Computed values

- Fe$_2$Mo$_2$N (P4/mmm, #123): MACE-MPA-0 (machine-learned potential) wavenumber of the lowest-lying optical phonon at the Brillouin zone centre (negative if imaginary) 73.20 1/cm
- cuprite Cu$_2$O, +2.4% (111) biaxial strain: revPBE+D3 (remark: without LO-TO splitting) top zone-centre optical mode 629 1/cm [measured: unstrained Cu2O (Pn-3m): highest zone-centre phonon 79 meV (Γ4- (Γ15-) mode)]
- hexagonal CrSi$_2$, ε_[0001] = +2%, uniaxial: SevenNet-0 (machine-learned potential) wavenumber of the lowest-lying optical phonon at the Brillouin zone centre (negative if imaginary) 117.6 1/cm
- 2H delafossite GaCuO$_2$: GW (G0W0@PBEsol) calculated minimum direct band gap 2.966 eV [measured: GaCuO2 (Pna21): band gap 1.47 eV (powder, diffuse reflectance absorption edge)]
- Al$_2$LuYO$_6$ (I$\bar{4}$2m, #121): MACE-MPA-0 (machine-learned potential) ΔE$_f$ -3.42 eV atom⁻¹
- Ga$_2$InPAs$_2$ (P3m1, #156): DFT (PBE) cell volume per atom 24.8 Å3/atom
- YGa5 (P6/mmm): DFT (PBE) cell volume per atom 20.3 Å3/atom
- ordered Hf$_{0.5}$Zr$_{0.5}$O$_2$, 2D form: DFT (r2SCAN) VBM depth below vacuum 8.19 eV